Within optB88-vdW, Ti2NbN3 (Immm) is found to have a volume of 10.0 Å³/atom.

omega-phase titanium was studied in EAM (force field), where its volume equals 18.1 Å³/atom. As measured, Ti (P63/mmc) has a volume of 17.64 Å³/atom (diffraction).

Within HISS, PdPt5Ag2 (No. 71) (+0.8% uniaxial strain along [001]) is found to have a volume of 15.5 Å³/atom.

ScO2 (P-1) was studied in PET-MAD-S 1.6 (machine-learned potential), where its volume equals 11.0 Å³/atom.

Na5Ga2 (No. 166) was studied in HSE, where its volume equals 26.2 Å³/atom.

CsLiI2 (P4/nmm) (-1.5% uniaxial strain along [001]) was studied in GAM, where its volume equals 44.7 Å³/atom.

Within MACE-MPA-0 (machine-learned potential), Ag2Al2SSe3 (No. 5) is found to have a volume of 24.5 Å³/atom.

Au5Ge (No. 12) was studied in HSE (remark: doubtful: it relaxed to a cell whose proportions differ from the given one's by over 8%), where its volume equals 17.6 Å³/atom.

fcc iridium was studied in GFN1-xTB (tight binding), where its volume equals 15.3 Å³/atom. Experimentally, it has a volume of 14.15 Å³/atom (diffraction).

Within rev-vdW-DF2, GeSnS3Te (P3m1) is found to have a volume of 23.0 Å³/atom.

BaPd2Sn2 (No. 12) (+0.8% uniaxial strain along [100]) was studied in MACE-MPA-0 (machine-learned potential), where its volume equals 26.3 Å³/atom.

LaSn2Ge2 (No. 164) was studied in GGA-PBEsol, where its volume equals 25.9 Å³/atom.

Within HSE, Cd2Hg3STe4 (No. 8) is found to have a volume of 33.2 Å³/atom.

Y3Ru2Au (No. 123) was studied in GGA-PBEsol, where its volume equals 20.0 Å³/atom.

Within r²SCAN, MgSn2HgTe4 (No. 10) is found to have a volume of 29.9 Å³/atom.

Within GGA-PBEsol, Te (tellurium) (No. 152) (at 1 GPa) is found to have a volume of 31.2 Å³/atom. Experimentally, Te (P3121) at ambient pressure has a volume of 34.00 Å³/atom (diffraction).

Within GGA-PBEsol, Y2Sc2AlN5 (R3m) is found to have a volume of 11.8 Å³/atom.

YPd6Al (P4/mmm) was studied in MACE-MPA-0 (machine-learned potential), where its volume equals 16.5 Å³/atom.

Within rVV10, Hf2Mo2SSe5Te2 (No. 6) is found to have a volume of 24.1 Å³/atom.

Within vdW-DF3-opt1, Se (selenium) (No. 63) is found to have a volume of 28.1 Å³/atom. In the lab, Se (P21/c) shows a volume of 28.47 Å³/atom (173 K, diffraction).

Within r²SCAN, MoAlB4 (No. 191) (-2.4% uniaxial strain along [1-100]) is found to have a volume of 8.5 Å³/atom.

Within PET-OMat-S (machine-learned potential), Cd3S2Se (P-4m2) is found to have a volume of 27.3 Å³/atom.

Within r²SCAN, BeZnCdTe3 (No. 9) is found to have a volume of 28.3 Å³/atom.

Within HSE, BaSrPCl (R3m) is found to have a volume of 32.9 Å³/atom.

Within mBEEF, GaAlB2N4 (No. 160) (+1% biaxial strain in the (0001) plane) is found to have a volume of 8.5 Å³/atom.

Within MACE-MPA-0 (machine-learned potential), Hf2NbN (No. 65) is found to have a volume of 16.4 Å³/atom.

Within HISS+SOC, BeSiSb2 (No. 122) is found to have a volume of 24.1 Å³/atom.

ordered Hf0.5Zr1.5Pd (No. 99) (at 2 GPa) was studied in r²SCAN+SOC, where its volume equals 19.5 Å³/atom.

Within PBEsol+D3(BJ), MgIn2S4 (magnesium indium sulfide) (No. 111) is found to have a volume of 23.7 Å³/atom. Experimentally, MgIn2S4 (Fd-3m) has a volume of 21.80 Å³/atom (diffraction).

Within AM05, Zr8Co2NiPd (No. 89) is found to have a volume of 18.1 Å³/atom.

ScPt2Zn (No. 139) was studied in LDA, where its volume equals 14.9 Å³/atom.

Within GGA-PBEsol, FeCr2S4 (C2/m) (at 6 GPa) is found to have a volume of 12.4 Å³/atom. In the lab, FeCr2S4 (Fd-3m) at ambient pressure shows a volume of 17.83 Å³/atom (diffraction).